Ba2RhAu3In4 (P-4m2) was studied in r2SCAN, where its volume equals 25.6 Å³/atom.
YScTe₂ (R3m) was studied in r²SCAN+rVV10, where its states at the Fermi level per eV per atom of its element (Y 4d) equals 0.43, its states at the Fermi level per eV per atom of its element (Sc 3d) equals 0.87, its states at the Fermi level per eV per atom of its element (Te 5s) equals 0.004 and its states at the Fermi level per eV per atom of its element (Te 5p) equals 0.037.
NaC₃H₂O₃N₃·H₂O (P-1) was studied in r²SCAN+rVV10, where its calculated band gap equals 5.16 eV. When it is measured, the optical gap is 5.06 eV (powder, UV/Vis absorption edge).
Ca2Ru2C3 (P21/c) was studied in r2SCAN, where its formation energy equals -0.10 eV/atom.